- HfN [P63/mmc], +1.6% uniaxial strain along [0001], other dimensions held: PET-MAD-S 1.6 (machine-learned potential) lowest optical phonon at the zone centre (negative if imaginary) 126.5 cm⁻¹
- HfTiTe$_4$ [P-3m1]: PBE+D3(BJ) lowest optical phonon at the zone centre (negative if imaginary) 30.87 cm⁻¹
- SnSiO4 [P2]: rigid-ion Morse (force field) lowest optical phonon at the zone centre (negative if imaginary) 48.04 cm⁻¹
- SnO$_2$ [P4$_2$/nmc], pressurized to 2 GPa: PET-MAD-S 1.6 (machine-learned potential) lowest optical phonon at the zone centre (negative if imaginary) -73.21 cm⁻¹
- Li$_2$VSe$_2$ [P-4m2]: PET-OMat-S (machine-learned potential) lowest optical phonon at the zone centre (negative if imaginary) 98.98 cm⁻¹
- PbSiCl6 [P312]: PBE+D3(BJ) lowest optical phonon at the zone centre (negative if imaginary) -39.59 cm⁻¹
- NiTaO$_4$ [Cmmm]: MACE-MPA-0 (machine-learned potential) lowest optical phonon at the zone centre (negative if imaginary) 86.96 cm⁻¹
- Co4GeSi3 [R3], +1.5% uniaxial strain along [0001], other dimensions held: MACE-MPA-0 (machine-learned potential) lowest optical phonon at the zone centre (negative if imaginary) 153.0 cm⁻¹
- rock-salt NaBr [Fm-3m], +2% uniaxial strain along [001]: DFT (PBE) lowest optical phonon at the zone centre (negative if imaginary) 101.9 cm⁻¹, mean electronic relative permittivity 2.821, long-wavelength refractive index (mean over directions) 1.679, birefringence (extraordinary less ordinary index) 0.000 [experiment: unstrained NaBr (Fm-3m): refractive index = 1.6412 (at 589.3 nm); unstrained NaBr (rocksalt, Fm-3m): electronic permittivity = 2.6 (long-wavelength electronic)]
- alpha-Ti [P6$_3$/mmc], biaxial ε$_∥$ = +2.4%, (0001) plane: GFN1-xTB (tight binding) lowest optical phonon at the zone centre (negative if imaginary) 156.1 cm⁻¹
- CdMn$_5$Te$_6$ [C2/m]: MACE-MPA-0 (machine-learned potential) (remark: doubtful: it relaxed to a cell whose proportions differ from the given one's by over 8%) lowest optical phonon at the zone centre (negative if imaginary) 44.57 cm⁻¹
- HgZnSSe [R3m], biaxial ε$_∥$ = +1%, (0001) plane: DFT-LDA lowest optical phonon at the zone centre (negative if imaginary) 32.24 cm⁻¹
- PbTiO2Te [P4/mmm]: DFT (r2SCAN) lowest optical phonon at the zone centre (negative if imaginary) -440.1 cm⁻¹
- ideal beta-cristobalite GeO2 [Fd-3m], on the lattice of TiO2: DFT-LDA lowest optical phonon at the zone centre (negative if imaginary) 85.47 cm⁻¹, birefringence (extraordinary less ordinary index) 0.000 [experiment: unstrained GeO2 (hexagonal, P3121): size of the birefringence = 0.04]
- perovskite NaMgF$_3$ [Pnma], biaxial ε$_∥$ = +2.25%, (001) plane: DFT (r2SCAN) lowest optical phonon at the zone centre (negative if imaginary) 97.62 cm⁻¹, mean electronic relative permittivity 1.895, long-wavelength refractive index (mean over directions) 1.377 [experiment: unstrained NaMgF3 (Pnma): refractive index = 1.364 (at 589 nm, 298 K, mean refractive index in sodium light)]
- Fe$_5$Co$_4$Mn [P4/mmm]: MACE-MPA-0 (machine-learned potential) lowest optical phonon at the zone centre (negative if imaginary) 90.85 cm⁻¹
- Li$_2$GeO$_3$ [Cmc2$_1$], biaxial ε$_∥$ = +1%, (010) plane: rigid-ion Morse (force field) lowest optical phonon at the zone centre (negative if imaginary) 127.7 cm⁻¹
- YLaSi2O7 [C2]: MACE-MPA-0 (machine-learned potential) lowest optical phonon at the zone centre (negative if imaginary) 69.74 cm⁻¹
- WMoSe$_4$ [P-6m2], biaxial ε$_∥$ = +0.75%, (0001) plane: PBE+D3(BJ) lowest optical phonon at the zone centre (negative if imaginary) 27.82 cm⁻¹
- ZrO$_2$ [Pca2$_1$]: DFT (PBE) lowest optical phonon at the zone centre (negative if imaginary) 116.4 cm⁻¹, mean electronic relative permittivity 5.456, long-wavelength refractive index (mean over directions) 2.336 [experiment: ZrO2 (phase not stated): refractive index = 2.19 (average index); ZrO2 (tetragonal, P42/nmc): electronic permittivity = 4.9 (orientation average)]
- PdRu$_3$Ge$_2$Si$_2$ [Pm]: SevenNet-l3i5 (machine-learned potential) lowest optical phonon at the zone centre (negative if imaginary) 78.31 cm⁻¹
- Te-I: PBE+D3(BJ) lowest optical phonon at the zone centre (negative if imaginary) 82.94 cm⁻¹
- zinc-blende ZnS [F-43m], +0.5% biaxial strain in the (001) plane: Stillinger-Weber (force field) lowest optical phonon at the zone centre (negative if imaginary) 471.4 cm⁻¹
- RbYAg$_8$ [C2/m]: PET-OMAD-S (machine-learned potential) lowest optical phonon at the zone centre (negative if imaginary) 45.20 cm⁻¹
- Li$_2$PtGa [F-43m]: DFT (PBE) lowest optical phonon at the zone centre (negative if imaginary) 142.8 cm⁻¹
- LiNbO3-type MgTiO$_3$ [R3c]: DFT (PBEsol) lowest optical phonon at the zone centre (negative if imaginary) 239.4 cm⁻¹
- TiSe$_2$, ultrathin sheet, strained +1.5% along both in-plane axes: DFT (PBEsol) lowest optical phonon at the zone centre (negative if imaginary) 127.4 cm⁻¹
- ZnSiN$_2$ [P3m1], biaxial ε$_∥$ = +1.5%, (0001) plane: DFT (PBEsol) lowest optical phonon at the zone centre (negative if imaginary) 163.8 cm⁻¹
- MoRu2Al [Fm-3m]: MACE-MPA-0 (machine-learned potential) lowest optical phonon at the zone centre (negative if imaginary) 107.0 cm⁻¹
- LaSi$_2$ [P6/mmm], in the LaGa$_2$ lattice: PET-OMat-S (machine-learned potential) lowest optical phonon at the zone centre (negative if imaginary) 94.21 cm⁻¹
- Li2VTe2 [P-4m2]: PET-OMat-S (machine-learned potential) lowest optical phonon at the zone centre (negative if imaginary) 63.78 cm⁻¹
- BiSbS$_3$, ultrathin sheet, strained +0.8% along both in-plane axes: DFT-LDA lowest optical phonon at the zone centre (negative if imaginary) 51.93 cm⁻¹